Within HSE06, a Ga atom occupying a Si lattice site in tetragonal silicon(IV) sulfide [I-42d] (1 in 8) is found to have a calculated widest DOS gap near the Fermi level EF of 4.064 eV, a calculated HOMO-LUMO energy gap ΔEHL of 0.051 eV and a maximum atom-resolved spin moment of 0.090 Bohr magnetons.

O substituting for F (5-fold site) in Fr4TlF5 [I4] (1 in 15) was studied in HISS (remark: doubtful), where its calculated widest DOS gap near the Fermi level EF equals 3.174 eV.

Neutral Mg on the Na site in tetragonal NaMg2AlS4 [I-42m] (64-atom cell) was studied in HSE06, where its calculated widest DOS gap near the Fermi level EF equals 4.271 eV and its calculated HOMO-LUMO energy gap ΔEHL equals 0.000 eV.

Within PBEsol, the neutral Te vacancy (site 2 of 3) in orthorhombic Zn8SSeTe6 [Pmm2] (32-atom cell) is found to have a calculated widest DOS gap near the Fermi level EF of 1.437 eV and a calculated HOMO-LUMO energy gap ΔEHL of 1.437 eV.

Within HSE06, a neutral Se vacancy (next to 3 Mo) in a sheet of NbMo2Se6 (27-atom cell) is found to have a calculated widest DOS gap near the Fermi level EF of 0.622 eV and a calculated HOMO-LUMO energy gap ΔEHL of 0.000 eV.

Within HISS, a Hg atom occupying a Cd lattice site (site 4 of 4) in triclinic Cd2ZnS2Se [P1] (1 in 8) is found to have a calculated widest DOS gap near the Fermi level EF of 2.128 eV and a calculated HOMO-LUMO energy gap ΔEHL of 2.128 eV.

tetragonal Rb2NiF4 [I4/mmm] was studied in DD-RSH-CAM, where its calculated widest DOS gap near the Fermi level EF equals 10.43 eV, its calculated HOMO-LUMO energy gap ΔEHL equals 10.43 eV and its maximum atom-resolved spin moment equals 1.877 Bohr magnetons.

The neutral Cs vacancy in tetragonal CsMg4As3 [P4/mmm] (32-atom cell) was studied in HSE06, where its calculated widest DOS gap near the Fermi level EF equals 1.823 eV and its calculated HOMO-LUMO energy gap ΔEHL equals 0.000 eV.

A Sn atom occupying a Si lattice site in monoclinic HfSi2O6 [C2/c] (12.5% Sn) was studied in optB88-vdW, where its calculated widest DOS gap near the Fermi level EF equals 4.352 eV and its calculated HOMO-LUMO energy gap ΔEHL equals 4.352 eV.

Li2HgBr4 [I-42m] was studied in HISS, where its calculated widest DOS gap near the Fermi level EF equals 4.137 eV and its calculated HOMO-LUMO energy gap ΔEHL equals 4.137 eV.

Within r²SCAN+D3(BJ)+SOC, trigonal Na2BaMgP2O8 [P-3] is found to have a calculated widest DOS gap near the Fermi level EF of 6.002 eV and a calculated HOMO-LUMO energy gap ΔEHL of 6.002 eV.

The neutral H interstitial in rhombohedral Cd2SSe [R3m] (48-atom cell) was studied in HSE06, where its calculated widest DOS gap near the Fermi level EF equals 1.380 eV and its calculated HOMO-LUMO energy gap ΔEHL equals 0.000 eV.

In7GaSe6S2 [Pm] was studied in HSE06+D3(BJ), where its calculated widest DOS gap near the Fermi level EF equals 1.365 eV and its calculated HOMO-LUMO energy gap ΔEHL equals 1.365 eV.

trigonal Ca2Al2Se5 [P-3m1] was studied in HSE06+D3(BJ), where its calculated widest DOS gap near the Fermi level EF equals 1.731 eV and its calculated HOMO-LUMO energy gap ΔEHL equals 1.731 eV.

The neutral Te vacancy (site 2 of 5) in monoclinic Sb4SeTe5 [Cm] (30-atom cell) was studied in SOGGA, where its calculated widest DOS gap near the Fermi level EF equals 0.266 eV and its calculated HOMO-LUMO energy gap ΔEHL equals 0.266 eV.

Within HSE06, the neutral Te vacancy (next to 4 Hg) in tetragonal CdHg3Te4 [P-4m2] (32-atom cell) is found to have a calculated widest DOS gap near the Fermi level EF of 0.932 eV and a calculated HOMO-LUMO energy gap ΔEHL of 0.932 eV.

Co substituting for V in tetragonal zircon BiVO4 [I41/amd] (1 in 6) was studied in r²SCAN+rVV10, where its calculated widest DOS gap near the Fermi level EF equals 0.486 eV and its calculated HOMO-LUMO energy gap ΔEHL equals 0.000 eV.

A neutral As-on-Se antisite (next to 3 As and 3 Bi) in a sheet of BiAsSe3 (45-atom cell) was studied in HSE06, where its calculated widest DOS gap near the Fermi level EF equals 1.154 eV and its calculated HOMO-LUMO energy gap ΔEHL equals 0.000 eV.

Neutral In on the Ga site (site 4 of 5) in monoclinic InGa5Al2P8 [Pm] (32-atom cell) was studied in HSE06, where its calculated widest DOS gap near the Fermi level EF equals 2.141 eV and its calculated HOMO-LUMO energy gap ΔEHL equals 2.141 eV.

Within HSE06, S substituting for Te in Cu2CdSnTe4 [I-42m] (6.25% S) (remark: doubtful) is found to have a calculated widest DOS gap near the Fermi level EF of 0.651 eV.

A vanadium atom occupying a Cr lattice site (site 2 of 2) in monoclinic CaCr2Se4 [P2/m] (1 in 8) was studied in GW (G0W0 from r²SCAN) (remark: doubtful), where its calculated widest DOS gap near the Fermi level EF equals 1.271 eV and its calculated HOMO-LUMO energy gap ΔEHL equals 1.271 eV.

Within HSE06, In substituting for Ga (site 1 of 2) in Ga3Al4N7 [R-3m] (16.7% In) is found to have a calculated widest DOS gap near the Fermi level EF of 3.871 eV and a calculated HOMO-LUMO energy gap ΔEHL of 3.871 eV.

rhombohedral Cs3TeO3F3 [R3] was studied in DD-PBE0, where its calculated widest DOS gap near the Fermi level EF equals 7.077 eV and its calculated HOMO-LUMO energy gap ΔEHL equals 7.077 eV.

Within HSE06, In substituting for Ge in Ba2GeAs2 [P21/c] (1 in 8) (remark: doubtful) is found to have a calculated widest DOS gap near the Fermi level EF of 0.432 eV.

Within HSE06, the neutral Na vacancy in tetragonal Rb5NaO2Te [P4/mmm] (36-atom cell) is found to have a calculated widest DOS gap near the Fermi level EF of 0.632 eV, a cell spin magnetic moment of 1 Bohr magnetons and a maximum atom-resolved spin moment of 0.553 Bohr magnetons.

Measurements on undoped In2S3 (I41/amd) find a band gap of 2.12 eV (powder, optical characterisation). Within vdW-DF-cx, Te substituting for S (2-fold site) in In2S3 [I41md] (1 in 18) is found to have a calculated widest DOS gap near the Fermi level EF of 1.544 eV and a calculated HOMO-LUMO energy gap ΔEHL of 1.544 eV.

Within r²SCAN+SOC, a Se atom occupying an O lattice site (site 3 of 5) in triclinic CaGe2O5 (10% Se) is found to have a calculated widest DOS gap near the Fermi level EF of 2.407 eV and a calculated HOMO-LUMO energy gap ΔEHL of 2.407 eV.

A Ge atom occupying an In lattice site in thortveitite-type indium pyrosilicate (1 in 6) was studied in HSE06, where its calculated widest DOS gap near the Fermi level EF equals 2.644 eV, its calculated HOMO-LUMO energy gap ΔEHL equals 1.092 eV, its cell spin magnetic moment equals 1 Bohr magnetons and its maximum atom-resolved spin moment equals 0.280 Bohr magnetons.

A neutral Hf vacancy in MgSc2HfN4 [P2/m] (32-atom cell) was studied in r2SCAN, where its calculated widest DOS gap near the Fermi level EF equals 0.459 eV and its calculated HOMO-LUMO energy gap ΔEHL equals 0.000 eV.

In the lab, BiPO4 (P21/c) shows an optical gap of 3.8 eV (from a Tauc plot for an indirect gap, at an unstated temperature, by diffuse reflectance, on a powder). Si substituting for P in monazite-type BiPO4 [P21/c] (25% Si) was studied in LC-ωPBE (remark: doubtful: the cells may be in different spin or electronic states, so their differences needn't come from the stated change), where its calculated widest DOS gap near the Fermi level EF equals 7.028 eV.

Within r2SCAN, rhombohedral Sn2Ge2SeTe3 [R3m] is found to have a calculated widest DOS gap near the Fermi level EF of 0.586 eV and a calculated HOMO-LUMO energy gap ΔEHL of 0.586 eV.

Within PBE0, triclinic SrBiAsO5 [P-1] is found to have a calculated widest DOS gap near the Fermi level EF of 5.310 eV and a calculated HOMO-LUMO energy gap ΔEHL of 5.310 eV.